Ca2PtCu4Ge3 (space group P-4m2); DFT (r2SCAN); volume per atom 17.1 Å^3/atom
triclinic C20H16Cl2O4 (space group P-1); r2SCAN+rVV10; volume per atom 9.9 Å^3/atom; vs measured: volume = 10.60 Å³/atom (296 K, diffraction)
Ca3Ag3Sb2As (space group P-62m); DFT (r2SCAN); volume per atom 23.8 Å^3/atom
rhombohedral Sc6RhO12 (space group R-3); DFT (r2SCAN); volume per atom 11.2 Å^3/atom
ScTi2Zn3 (space group P4/mmm); DFT (r2SCAN); volume per atom 16.4 Å^3/atom
orthorhombic Y2BiSbO8 (space group Cmmm); DFT (r2SCAN); volume per atom 13.8 Å^3/atom
cubic SmRu2 (space group Fd-3m); DFT (r2SCAN); volume per atom 18.1 Å^3/atom; vs measured: volume = 18.03 Å³/atom (diffraction)
triclinic C19H16O3 (space group P-1); r2SCAN+rVV10; volume per atom 8.9 Å^3/atom